formula & symmetry & system & functional & remark & result & lab value \\
\hline
magnesium cadmium zinc oxide MgCdZn$_4$O$_6$ & - & film, in (100) orientation,, ~13 Å slab cut parallel to the {001} planes of the tetragonal parent structure & DFT-r2SCAN & - & valence band maximum below the vacuum level 5.60 eV & - \\
Be4 Cd3 S2 Te6 Zn1 & Fmm2 & - & HLE16 & - & hole effective mass m$_h$* harmonically averaged over directions 0.445 m_e & - \\
sodium sulfide NaS & I4/mmm & - & vdW-DF3-opt1 & - & average electron effective mass 0.54 m_e & - \\
zirconium telluride Zr$_5$Te$_4$ & I4/m & ruthenium at the zirconium position (12-fold site), 1-in-15 replacement & DFT-PBEsol & - & ΔE$_{sub}$ 1.24 eV & - \\
CoPt2Ni & Pmm2 & (110) surface, 8.6 Å film & DFT-r2SCAN & - & density of electronic states g(E) within roughly 0.2 eV on either side of the Fermi level 0.884 states/eV per atom; DOS spin polarization near E$_F$ -62.53 %; maximum local spin moment 2.222 Bohr magnetons & - \\
Ti & Im$\bar{3}$m & - & DFT-PBEsol & - & volume per atom 16.5 Å3/atom & volume = 17.68 Å³/atom (298 K, diffraction) \\
barium iridium phosphide BaIrP & Cmce & (001) facet, 3.8 Å thick film & DFT-r2SCAN & - & mean NN distance 2.541 Å; slab thickness between the outermost nuclei 3.313 Å; shortest interatomic contact 2.184 Å & - \\
Ni5Ge & C2/m & (100) surface, 7.4 Å film & DFT-r2SCAN & - & surface energy γ 2.32 J/m² & - \\
MgZr$_2$ intermetallic & - & film, in (10$\bar{1}$1) orientation,, t ≈ 14 Å, outermost Mg atoms replaced with Ca & DFT (LDA) & - & vacuum work function 3.55 eV & - \\
C1 Ge5 Si6 & C2 & - & DFT-r2SCAN & - & unit cell dimension a 11.89 Å; b 5.333 Å; c-axis length 7.562 Å; volumetric mass density 3.965 g cm⁻³; mean NN distance 2.194 Å; β angle of the conventional unit cell 108.2 ° & - \\
I2 Pb3 S2 & C2/m & (110) facet, 12.3 Å thick film & DFT-HSE06 & - & E$_{vac}$ − E$_{CBM}$ 3.38 eV & - \\
TiCu$_2$ intermetallic & P6$_3$/mmc & (10$\bar{1}$0) facet, 4.2 Å thick film & DFT-PBEsol & - & density of electronic states g(E) within roughly 0.2 eV on either side of the Fermi level 0.940 states/eV per atom; DOS spin polarization near E$_F$ 10.87 %; maximum local spin moment 0.602 Bohr magnetons & - \\
LaAgAl4Ge2 & R-3m & (10-10) surface, 6.1 Å film & HISS & - & computed band gap 0.00 eV & - \\
Ir$_3$Pt intermetallic & P4/mmm & (110) facet, 7.7 Å thick film & SG4 & - & vacuum work function 5.52 eV & - \\
Ca$_2$Pd$_3$ intermetallic & Cmce & - & MS-PBEl & - & density of electronic states g(E) within roughly 0.2 eV on either side of the Fermi level 0.307 states/eV per atom & - \\
CoGe2 & C2/m & (100) surface, 10.8 Å film & DFT-HSE06 & - & density of electronic states g(E) within roughly 0.2 eV on either side of the Fermi level 0.345 states/eV per atom & - \\
NiAl$_5$ intermetallic & P4/mmm & (110) facet, 5.9 Å thick film & HISS & - & computed band gap 0.00 eV & - \\
Ba3In5 & P63/mmc & - & TM & - & density of electronic states g(E) within roughly 0.4 eV on either side of the Fermi level 0.566 states/eV per atom & - \\
lanthanum oxide La$_2$O$_3$ & C2/m & fluorine at the oxygen position (6-fold site), -1% biaxial strain in the (11$\bar{2}$0) plane, 1/18 doping & SevenNet-l3i5+D3(BJ) (machine-learned potential) & - & ΔE$_{sub}$ -0.31 eV & - \\
Ti$_2$ZnAl$_3$ intermetallic & Cmmm & - & PET-MAD-S 1.6 (machine-learned potential) & - & G$_{Hill}$ 70.36 GPa; Hill Young's modulus E$_H$ 171.2 GPa; ν (Hill average) 0.217; polycrystalline longitudinal elastic wave velocity v$_l$ 6.695 km s⁻¹; aggregate shear-wave velocity V$_S$ 4.026 km s⁻¹; Debye temperature (elastic) 532.4 K & - \\
zirconium telluride ZrTe$_2$ & C2/m & - & TM & - & density of electronic states g(E) within roughly 0.2 eV on either side of the Fermi level 0.320 states/eV per atom & - \\
AuSn2Sb & R-3m & - & DFT-HSE06 & doubtful: it includes the strain energy of another functional's geometry & heat of formation -0.01 eV per atom & - \\
barium yttrium cobalt phosphide BaYCo$_4$P$_4$ & P4/mmm & - & DFT-PBEsol & - & K$_0$ 122 GPa & - \\
Nb6Mo5Ru & Immm & (001) surface, 13.5 Å film & DFT-PBEsol & - & density of electronic states g(E) within roughly 0.2 eV on either side of the Fermi level 0.740 states/eV per atom & - \\
C2 Ge2 Si3 Sn1 & Pm & bismuth at the tin position (site 1 of 2), 1-in-4 replacement & DFT-HSE06 & doubtful: it includes the strain energy of another functional's geometry & ΔE$_{sub}$ 1.89 eV & - \\
L21 UNi$_2$In & - & - & rVV10 & - & density of electronic states g(E) within roughly 0.4 eV on either side of the Fermi level 1.594 states/eV per atom & - \\
PtAg$_3$ intermetallic & Pm$\bar{3}$m & zinc at the silver position, 1-in-24 replacement & DFT-PBEsol & - & ΔE$_{sub}$ -0.88 eV & - \\
Cr$_3$Pd intermetallic & Pm$\bar{3}$n & - & DFT-PBEsol & - & density of electronic states g(E) within roughly 0.4 eV on either side of the Fermi level 1.369 states/eV per atom & - \\
Br3 Cs4 H1 & Cmmm & tellurium at the bromine position (site 1 of 2), doped with 16.7% tellurium & DD-RSH-CAM & - & computed HOMO-LUMO gap 3.013 eV; net spin magnetisation per cell 1 Bohr magnetons; maximum local spin moment 0.591 Bohr magnetons & - \\
Au$_5$Ag$_6$In$_3$ intermetallic & P3m1 & - & DFT-r2SCAN & - & heat of formation 0.01 eV per atom & - \\
CdHgZn2Se4 & Pm & - & DFT-PBEsol & - & K$_0$ 57 GPa & - \\
manganese tin fluoride Mn$_2$SnF$_6$ & P$\bar{3}$1m & (11$\bar{2}$0) facet, 11.1 Å thick film & DFT-HSE06 & - & computed band gap 4.49 eV & - \\